When ordered Ga0.5Al0.5 [Pm-3m, cubic] is calculated with DFT-PBE, the density of states within about 0.2 eV of the Fermi level is 0.431 states/eV per atom.

When Ge2SiN4 [I-42d] (+1% biaxial strain in the (001) plane) is calculated with MACE-MPA-0 (machine-learned potential), the energy relative to the unstrained cell is 1.970 meV/atom and the mean in-plane stress, positive in tension is 2.914 GPa.

We ran DFT-PBEsol on NiFeMn [I4mm, tetragonal] (biaxially strained by +1.5% in the (001) plane) (remark: doubtful: the cells may be in different spin or electronic states, so their differences needn't come from the stated change) and found that its magnetic moment is 0.2 μB per atom.

We ran PBE+U on WNbCo2O8 [C2/m, monoclinic] and found that its magnetic moment is 0.0 μB per atom.

We ran PBE+D3(BJ) on ordered W0.5Mo0.5Se2 [P-6m2, hexagonal] (uniaxial [0001] strain of -0.75%) (remark: without LO-TO splitting) and found that its highest zone-center phonon is 349 cm⁻¹.

We ran DFT-PBE on GeO2 [C2/c, monoclinic] and found that its density is 3.486 g/cm³, its mean distance to the nearest neighbour is 1.751 Å, its lattice constant a is 9.228 Å, its lattice constant b is 5.070 Å, its lattice constant c is 9.284 Å and its β of the conventional cell is 113.4 °. Experimentally, GeO2 (phase not stated) has a density of 4.25 g/cm³.

When IrFe2B2 [Pnnm, orthorhombic] is calculated with DFT-PBE, the magnetic moment is 0.8 μB per atom.

When rhombohedral KIO3 [R3m] (started as R3m) is calculated with DFT-r2SCAN, the volume is 18 Å³ per atom. As measured, KIO3 (P1) has a volume of 17.78 Å³/atom (diffraction).

When SnCdTe2 [P4/mmm] is calculated with DFT-PBEsol, the volume is 29 Å³ per atom.

We ran optB88-vdW on PbSnCu6 [Pmm2, orthorhombic] and found that its volume is 16 Å³ per atom.

When CsTaS3 [P63mc] (-2% biaxial strain in the (0001) plane) is calculated with HSE06@PBE, the theoretical smallest direct gap is 1.252 eV.

We ran r²SCAN+D3(BJ) on SnSb2P2I2 [R3m, rhombohedral] and found that its density of states within about 0.2 eV of the Fermi level is 0.530 states/eV per atom.

When MgYAuPb [F-43m] is calculated with PET-OMat-S (machine-learned potential), the bulk modulus is 66 GPa.

We ran DFT-PBEsol on BaMn2Bi2 [I4/mmm] (+3.6% biaxial strain in the (100) plane, other dimensions held) and found that its theoretical smallest direct gap is 0.254 eV.

We ran optB86b-vdW on NbZrN2 [Imma, orthorhombic] and found that its density of states within about 0.4 eV of the Fermi level is 0.401 states/eV per atom.

When Sc2S2Se [I-4m2, tetragonal] (at p = 3 GPa) is calculated with MACE-MPA-0 (machine-learned potential), the volume is 23 Å³ per atom.

We ran PET-OMat-S (machine-learned potential) on AuAgSn2 [Imm2] and found that its lowest optical phonon at the zone centre (negative if imaginary) is 34.32 cm⁻¹.

We ran vdW-DF-cx on a two-dimensional structure of CaI2 and found that its ionization energy is 6.5 eV.

When NiPd [P-6m2, hexagonal] (biaxially strained by +1.5% in the (10-10) plane) is calculated with MEAM (force field), the energy relative to the unstrained cell is 5.091 meV/atom and the mean in-plane stress, positive in tension is 4.014 GPa.

We ran DFT-r2SCAN on Sr2FeNbO6 [P4/mmm] (+3% biaxial strain in the (110) plane) and found that its lattice constant a is 3.985 Å, its lattice constant c is 8.299 Å, its density is 5.298 g/cm³, its mean distance to the nearest neighbour is 2.130 Å, its shortest distance from Nb to its first shell of neighbours is 1.979 Å and its longest distance from Nb to its first shell of neighbours is 1.993 Å.

We ran DFT-r2SCAN on Na3SbO4 [P-43n, cubic] and found that its lattice constant a is 6.194 Å, its density is 3.560 g/cm³, its mean distance to the nearest neighbour is 2.056 Å, its shortest distance from Sb to its first shell of neighbours is 1.892 Å and its longest distance from Sb to its first shell of neighbours is 1.892 Å.

We ran DFT-PBE on Co4CdNd2Ge4 [Cmcm, orthorhombic] and found that its volume is 18 Å³ per atom.

When Bi2CuAg5 [Pm, monoclinic] is calculated with PET-MAD-S 1.6 (machine-learned potential), the volume is 20 Å³ per atom.

We ran WC on CuBr-V (remark: doubtful: the gap is so narrow that the bands may be crossed or inverted) and found that its theoretical band gap is 0.1 eV. Measurements on CuBr (sphalerite, F-43m) find a band gap of 2.96 eV (298 K).